First-principles data

Crystal & Space group & System & Theory & Remark & Result & lab value \\
\hline
orthorhombic InLaO$_3$ & No. 62 & -2.25% axial strain in the [100] direction & DFT-PBEsol & - & volume 13.8 Å³/atom & unstrained InLaO3 (Pnma): volume 13.97 Å³/atom (295 K, diffraction) \\
CdCuAgGeS$_4$ & No. 82 & - & DFT (LDA) & without LO-TO splitting & highest zone-center phonon 369 cm-1 & - \\
Ca3La3AsP2S3 & Cm & - & HISS & doubtful & electron effective mass 0.34 m_e & - \\
HfAg$_2$Cs$_2$Se$_4$ & No. 21 & - & DFT-PBEsol & - & formation energy -0.99 eV/atom & - \\
Ba2SrH3O3Br3 & R3 & +2% uniaxial strain along [11-20] & DFT-HSE06 & - & computed band gap 5.47 eV & - \\
Zn$_2$CdSSe$_2$ & No. 8 & +3% axial strain in the [100] direction & TASK & - & computed band gap 2.43 eV & - \\
AuPd2In & P4/mmm & - & DFT (LDA) & without LO-TO splitting & highest zone-center phonon 201 cm-1 & - \\
Ra2SO & Imm2 & - & HISS & - & computed band gap 3.27 eV & - \\